Simulation summary

Calculations on NaHCl2 (Pnnm, no. 58) with evGW0@r²SCAN yield a calculated smallest valence-to-conduction band gap at the same k-point of 8.937 eV.

Calculations on BN (F-43m) (+2% biaxial strain in the (111) plane) with DFT-PBEsol yield an elastic strain energy of 14.63 meV/atom and an avg. in-plane stress (+ = tension) of 19.48 GPa.

With MACE-MPA-0 (machine-learned potential), we obtain for La2CuP2O (C2/m, no. 12) (remark: without LO-TO splitting) an ω_max(Γ) of 401 cm⁻¹.

Calculations on Mg2PbSe2Te (Cmc21, no. 36) (with the lattice vectors of Mg2CdSe2Te) with DFT (r2SCAN) yield a calculated smallest valence-to-conduction band gap at the same k-point of 2.333 eV.

Calculations on CaIn2Bi2 (P63/mmc, no. 194) with HSE12 yield a calculated E_g of 0.00 eV.

Calculations on SnSSe (P2, no. 3) with DFT (LDA) yield a formation enthalpy of -0.30 eV per atom.

With DFT (r2SCAN), we obtain for CaYSe2 (R-3m, no. 166) (+4.5% biaxial strain in (0001), no Poisson relaxation) a nearest-neighbor distance averaged over all atoms of 2.989 angstrom, a smallest first-neighbour distance of selenium of 2.976 angstrom and a longest Se bond length in the first coordination shell of 3.031 angstrom.

Calculations on C4H12F4O2S2Pb2 (P-1, no. 2) (at 4.5 GPa) with r²SCAN+rVV10 yield a lattice parameter a of 5.303 angstrom, a lattice parameter b of 7.322 angstrom, a cell parameter along the c axis of 7.180 angstrom, a volumetric mass density of 4.353 g/cm³, a nearest-neighbor distance averaged over all atoms of 1.398 angstrom and a mean distance between the lead site and the 5 closest atoms of 2.340 angstrom.

With rVV10, we obtain for C8H10 (Pbca, no. 61) (remark: without LO-TO splitting) an ω_max(Γ) of 3343 cm⁻¹.

With PBEsol+DMFT, we obtain for PtCo4Pd (P3m1, no. 156) (with the lattice vectors of FeCo4Pd) a largest local d moment surviving at long times in the paramagnet of 1.014 μ_B, a maximum instantaneous local moment of a d shell of 1.689 μ_B and a quasiparticle mass renormalization of 2.226.

Calculations on Sc5AsTe4 (Immm, no. 71) with DFT (r2SCAN) yield a volumetric mass density of 5.489 g/cm³, a nearest-neighbor distance averaged over all atoms of 2.839 angstrom, a lattice parameter a of 4.073 angstrom, a lattice parameter b of 5.786 angstrom, a cell parameter along the c axis of 20.80 angstrom and a mean distance between the tellurium site and the 6 closest atoms of 2.952 angstrom.

With DFT (r2SCAN), we obtain for Cd5ZnS3Te3 (Cm) a conduction-band effective mass of 0.12 mₑ.

Calculations on C22H25Br2NO2S2Pb (P-1, no. 2) with mTASK (remark: doubtful) yield a hole effective mass (harmonic mean over directions) of 4.498 mₑ.

With rev-vdW-DF2, we obtain for CdSbO2F (P21/m) (+2% uniaxial strain along [010], other dimensions held) a calculated E_g of 2.18 eV.

Calculations on Cs2TiCl2Br4 (I4/mmm, no. 139) with BLYP (remark: doubtful: it includes the strain energy of another functional's geometry) yield a formation enthalpy of -1.89 eV per atom.

With DFT (r2SCAN), we obtain for stannic sulfide (R-3m, no. 166) (at 2 GPa) a hole effective mass (harmonic mean over directions) of 0.670 mₑ.

With rVV10, we obtain for thiourea (CH4N2S) phase VI (Pnma) (at 1.5 GPa) an average volume per atom of 9.7 A^3/atom.

Calculations on Hf3Mn2Ag (P4/mmm) with PBEsol+SOC yield a density of states N(E) averaged over approximately E_F ± 0.2 eV of 0.801 states/eV per atom.

Calculations on Hf2Co4MgZn (Amm2) with DFT (LDA) yield a density of states N(E) averaged over approximately E_F ± 0.2 eV of 0.530 states/eV per atom.

Calculations on RhPdAs (P4/nmm, no. 129) (under uniaxial strain of +1.6% in the [100] direction, other dimensions fixed) with DFT-PBEsol yield a calculated E_g of 0.00 eV.

With DFT (r2SCAN), we obtain for WAl (I41/amd, no. 141) a calculated E_g of 0.00 eV.

With DFT-PBEsol, we obtain for BaCo2Ga5 (Immm) a density of states N(E) averaged over approximately E_F ± 0.2 eV of 0.587 states/eV per atom.

Calculations on tetrabromomethane (I-42m, no. 121) (at 1 GPa) with DFT (r2SCAN) yield a calculated smallest valence-to-conduction band gap at the same k-point of 2.961 eV.

Calculations on CaMgSn2P4 (I-4, no. 82) with EV93 yield a conduction-band effective mass of 0.24 mₑ.

With rVV10, we obtain for C16H11IO (P1, no. 1) (remark: doubtful) a conduction-band effective mass of 5.19 mₑ.

Calculations on TaNi6Ga (P4/mmm, no. 123) with DFT (r2SCAN) yield an average volume per atom of 11.5 A^3/atom.

With DFT (r2SCAN), we obtain for D024 TiPt3 (P63/mmc) (+2% biaxial strain in the (0001) plane) (remark: doubtful: the average over energy may be far from the value at the Fermi level itself, and can even change the other way) a density of states N(E) averaged over approximately E_F ± 0.4 eV of 0.516 states/eV per atom.

With vdW-DF2, we obtain for carbon (C2/m, no. 12) a calculated E_g of 3.75 eV. Measurements on C (diamond, Fd-3m) find a band gap of 5.5 eV.

With DFT (r2SCAN), we obtain for MgSc2Ir (P4/mmm, no. 123) a calculated E_g of 0.00 eV.

With DFT-PBEsol, we obtain for Rb4CuAu3O8 (Cm, no. 8) (at 2 GPa) (remark: doubtful) a hole effective mass (harmonic mean over directions) of 2.219 mₑ.

With DFT-PBEsol, we obtain for Cu2InAlO4 (P2/m) (at 3 GPa) (remark: without LO-TO splitting) an ω_max(Γ) of 718 cm⁻¹.

With SevenNet-0 (machine-learned potential), we obtain for ZrFeSb (P63mc) an isotropic shear modulus μ (Hill approximation) of 33.79 GPa, an E_VRH of 92.74 GPa, a C11 of 172.5 GPa, a C12 of 122.4 GPa, a C13 of 92.11 GPa and a C33 of 145.0 GPa.